[r2SCAN] CsCl-type TiRu, pressurized to 4 GPa: density of states within about 0.2 eV of the Fermi energy = 0.233 states/eV per atom, average vF = 7.120 10⁵ m/s
[LDA] HfMoN2 (P-3m1) (remark: doubtful): density of states within about 0.2 eV of the Fermi energy = 0.252 states/eV per atom
[HSE06@PBE] tetragonal strontium niobium oxide (SrNb2O6) (P4/mmm, #123), (001) in-plane biaxial strain of +2.25%, no out-of-plane cell relaxation: calculated minimum direct band gap = 3.992 eV [experiment: unstrained SrNb2O6 (P21/c): band gap = 4.18 eV (powder, UV-vis diffuse reflectance absorption edge)]
[LDA] CsCl-type AlRu, -3% uniaxial deformation along [111]: cell volume per atom = 13 Å^3/atom [experiment: unstrained AlRu (Pm-3m): volume = 13.39 Å³/atom (diffraction)]
[PBEsol] monoclinic intermetallic FeCo2 (C2/m, #12), (001) in-plane biaxial strain of +3%, no out-of-plane cell relaxation: avg. NN distance rNN = 2.450 angstrom, distance from iron to the closest atom in its first coordination shell = 2.474 angstrom, longest Fe bond length in the first coordination shell = 2.633 angstrom
[HSE06] Bi2Sb4Se3Te6, sheet, +1% biaxial strain in its plane: CBM depth below vacuum = 4.5 eV
[LDA] trigonal hafnium zirconium carbide (Hf3Zr3C4) (P3m1, #156): density of states within about 0.2 eV of the Fermi energy = 0.253 states/eV per atom
[MACE-MPA-0 (machine-learned potential)] tetragonal lanthanum cobalt copper antimonide (La2CoCuSb4) (P-4m2, #115), under biaxial strain of +1.5% in the (001) plane: cell volume per atom = 25 Å^3/atom